compound; space group; system; experiment; theory; remark; result
VMoSe3S; P3m1; at 3 GPa; -; r2SCAN+rVV10; -; magnetization M 0.16 μ_B/atom
Co3Ta; R-3m; -; volume 12.21 Å³/atom (diffraction); GGA-PBEsol; -; average volume per atom 11.5 Å³ per atom
Ba2O9SrTi3; Cmmm; +0.5% (001) biaxial strain; -; GGA-PBEsol; -; "cell length a 5.610 Å; cell length b 16.81 Å; c-axis length 3.930 Å; D_calc 5.825 g/cc; average nearest-neighbour interatomic distance 2.133 Å; min. Sr–1NN distance 2.748 Å"
ordered ZnSe0.4Te0.6; R3m; -2% (10-10) biaxial strain; -; GGA-PBE; -; average volume per atom 26.4 Å³ per atom
antiperovskite Fe3NRh; -; -; -; GGA-PBEsol; -; "density of electronic states g(E) within roughly 0.2 eV on either side of the Fermi level 1.099 states/eV per atom; spin polarisation of the electronic states near the Fermi level -15.62 %; largest local spin magnetic moment μ_spin 2.379 Bohr magnetons"
Ge2HfSi2Ti; F222; -; -; GGA-PBEsol; -; average volume per atom 15.6 Å³ per atom
O6RuSr2Zr; P4/mbm; -; -; GGA-PBEsol; doubtful: it includes the strain energy of another functional's geometry; energy relative to the I4/m ordering 20.06 meV per atom
AsCu6SbSe8; Amm2; +0.75% (001) biaxial strain; -; GGA-PBEsol; -; theoretical electronic band gap 0.00 eV
Mg3YFeZn; Cmmm; -; -; GGA-PBE; -; largest local spin magnetic moment μ_spin 2.060 Bohr magnetons
beta-LiAl; Fd-3m; -1% biaxial strain in the (111) plane; -; GGA-PBE; -; "density of electronic states g(E) within roughly 0.2 eV on either side of the Fermi level 0.175 states/eV per atom; average Fermi velocity 5.492 10⁵ m/s; strain energy 1.306 meV per atom; mean biaxial stress (tension positive) -1.367 GPa"
Al2GeO7Si; Cm; -; -; GW (G0W0@PBE); -; theoretical smallest direct gap 6.483 eV
CdHg2Te3; C2; under uniaxial strain of +3% in the [100] direction; -; GGA-PBE; -; "cell length a 8.141 Å; cell length b 4.848 Å; c-axis length 10.47 Å; D_calc 7.226 g/cc; average nearest-neighbour interatomic distance 2.744 Å; min. Te–1NN distance 2.720 Å"
Al4NPSb2; R3m; -; -; r2SCAN meta-GGA; -; density of electronic states g(E) within roughly 0.2 eV on either side of the Fermi level 0.170 states/eV per atom
AlAs2Ga2Sb; P3m1; +3% biaxial (10-10) strain at constant perpendicular cell length; -; GGA-PBEsol; -; "average nearest-neighbour interatomic distance 2.531 Å; min. As–1NN distance 2.501 Å; longest As bond length in the first coordination shell 2.556 Å"
Hf3Zr2S3Se7; P3m1; +0.75% biaxial strain in the (0001) plane; -; r2SCAN+D3(BJ); -; theoretical electronic band gap 0.66 eV
Cs2SiS4; C2/m; -; -; GGA-PBE; -; theoretical smallest direct gap 2.609 eV
In4O12Si3; I-43d; -; -; GGA-PBEsol; -; electron effective mass m* 0.28 m_0
KLiMn3O6; C2; at 12 GPa; -; GGA-PBEsol; -; theoretical electronic band gap 0.40 eV
CCrHfN; R3m; -; -; rev-vdW-DF2; -; "density of electronic states g(E) within roughly 0.2 eV on either side of the Fermi level 0.493 states/eV per atom; average Fermi velocity 3.120 10⁵ m/s; spin polarisation of the electronic states near the Fermi level 53.78 %; largest local spin magnetic moment μ_spin 2.383 Bohr magnetons"
GeO8SiZr2; I-4; under uniaxial strain of -1.6% in the [100] direction; -; HSE06@PBE; -; theoretical electronic band gap 6.01 eV
ordered AlP0.5Sb0.5; P3m1; cell parameters taken from Ga2PSb; -; r2SCAN meta-GGA; -; "average nearest-neighbour interatomic distance 2.444 Å; average distance from the Al site to its 4 nearest neighbors 2.516 Å"
GeSi2Ti3V3; P-62m; -; -; GGA-PBE; -; "density of electronic states g(E) within roughly 0.2 eV on either side of the Fermi level 1.014 states/eV per atom; spin polarisation of the electronic states near the Fermi level 46.47 %; largest local spin magnetic moment μ_spin 0.556 Bohr magnetons"
FeNi3Pt2; P4/mmm; +1% (001) biaxial strain; -; PET-OMat-S (machine-learned potential); -; "strain energy 1.391 meV per atom; mean biaxial stress (tension positive) 1.628 GPa"
Co2PtSi6; P-3m1; -; -; rev-vdW-DF2; -; average volume per atom 13.8 Å³ per atom
Al3AsSb2; P-4m2; under uniaxial strain of +0.75% in the [001] direction; -; PET-OMat-S (machine-learned potential); -; average volume per atom 28.0 Å³ per atom
GaInPSb; P3m1; -; -; GGA-PBEsol; -; "density of electronic states g(E) within roughly 0.2 eV on either side of the Fermi level 0.184 states/eV per atom; average Fermi velocity 3.535 10⁵ m/s"
SiO2; I41/amd; -; -; MACE-MPA-0 (machine-learned potential); -; energy relative to the Pccn phase 248.8 meV per atom
InLiNa2P2; P-4m2; -; -; PET-OMAD-S (machine-learned potential); -; "elastic constant C44 21.34 GPa; ν_VRH 0.239; polycrystalline P-wave velocity 4.789 km/s; transverse elastic wave velocity in the polycrystal 2.803 km/s; ΘD (elastic) 339.1 K"
MoSi4C5; P3m1; +2.4% uniaxial strain along [11-20]; -; PET-OMAD-S (machine-learned potential); -; average volume per atom 10.9 Å³ per atom
GaO4SrY; I4mm; external pressure of 4 GPa; -; PET-MAD-S 1.6 (machine-learned potential); -; average volume per atom 12.2 Å³ per atom
B1 GaP; -; external pressure of 1.5 GPa; GaP (F-43m) at ambient pressure: band gap 2.26 eV (approximate); HSE06 hybrid DFT; -; theoretical electronic band gap 0.00 eV
CdNi2O4; Fd-3m; -0.75% (110) biaxial strain; -; GGA-PBEsol; -; average volume per atom 10.7 Å³ per atom